Calculated properties

H$_{6}$NaPrRu in P4$_{2}$/mmc, #131 was studied in PET-OMat-S (machine-learned potential), where its volume equals 11 Å3/atom.

Within DFT (PBEsol), Ag$_{4}$Pt$_{4}$ScY$_{3}$ in Cm, #8 (+3.6% uniaxial strain parallel to [100]) is found to have a volume of 19 Å3/atom.

La6InGa in P-6m2 (at 1 GPa) was studied in HLE17, where its electronic DOS in a window of about ±0.2 eV centered on the Fermi energy equals 2.145 states/eV per atom.

rock-salt sodium fluoride in Fm$\bar{3}$m, #225 (+1.6% isotropic strain within the (001) plane) was studied in DFT (PBEsol), where its static dielectric constant κ equals 6. Measurements on unstrained NaF (Fm-3m) find a static permittivity of 5.05 (tabulated).